| Compound | Symmetry | System | Method | Remark | Result | measured |
|---|---|---|---|---|---|---|
| SnInAgMg | No. 216 | at the lattice parameters of MgAgHgSn | revPBE+D3(BJ) | - | density of states within about 0.2 eV of the Fermi level 0.350 states/eV per atom; mean Fermi velocity 8.913 10⁵ m/s | - |
| La2PtSi6 | Amm2 | -1.6% biaxial strain in the (001) plane | PET-OMat-S (machine-learned potential) | - | energy relative to the unstrained cell 5.397 meV/atom; mean in-plane stress, positive in tension -2.682 GPa | - |
| layered lithium vanadium disulfide | - | - | SCAN | - | density of states within about 0.2 eV of the Fermi level 0.407 states/eV per atom; mean Fermi velocity 3.144 10⁵ m/s | - |
| zinc-blende GaSb | F-43m | at 3 GPa | GGA-PBEsol | - | lattice constant a 6.008 Å; density 5.864 g/cm³; mean distance to the nearest neighbour 2.602 Å; mean distance from the Sb site to its 4 nearest neighbours 2.602 Å | GaSb (zincblende, F-43m) at ambient pressure: a = 6.096 Å (300 K), density = 5.62 g/cm³ |
| TlAuTe$_{2}$ | No. 119 | (001) in-plane biaxial strain of -2.25% | PBEsol+D4 | - | lowest optical phonon at the zone centre (negative if imaginary) 43.42 cm⁻¹ | - |
| B$_{5}$N$_{2}$Sb$_{2}$As | No. 5 | - | WC | doubtful: it includes the strain energy of another functional's geometry | formation energy 0.25 eV per atom | - |
| VNb$_{2}$N$_{3}$ | No. 12 | - | GGA-PBE | - | volume 10.2 Å³ per atom | - |
| InCu$_{2}$Ag | No. 156 | - | PET-MAD-S 1.6 (machine-learned potential) | - | elastic constant C11 113.3 GPa; elastic constant C12 135.3 GPa; elastic constant C13 66.25 GPa; elastic constant C33 173.2 GPa; elastic constant C44 -46.61 GPa | - |
| Nb$_{2}$ScKO$_{6}$ | No. 38 | at the lattice parameters of KScTi$_{2}$O$_{6}$ | GGA-PBEsol | - | mean distance to the nearest neighbour 2.017 Å; mean distance from the Nb site to its 6 nearest neighbours 1.948 Å | - |
| LaSc2BiO6 | R3 | - | HSE06 | - | calculated band gap 4.21 eV | - |
| KF | Fm-3m | - | SCAN | - | volume 18.4 Å³ per atom | volume = 19.11 Å³/atom (diffraction) |
| Ga$_{6}$PAs$_{5}$ | No. 156 | - | PET-OMAD-S (machine-learned potential) | - | volume 22.3 Å³ per atom | - |
| Ca$_{2}$SrF$_{6}$ | No. 139 | (001) in-plane biaxial strain of +2% | PBE0 | - | calculated band gap 9.45 eV | - |
| Ge$_{2}$SiN$_{4}$ | No. 9 | (010) in-plane biaxial strain of -3% | SevenNet-0 (machine-learned potential) | - | volume 10.5 Å³ per atom | - |
| Sc3Y2GaN6 | R3 | on the lattice of Sc3In2GaN6 | HSE06 | - | calculated band gap 4.12 eV | - |
| nickel metaphosphate | No. 162 | - | LDA | not the ground state | formation energy -1.99 eV per atom | - |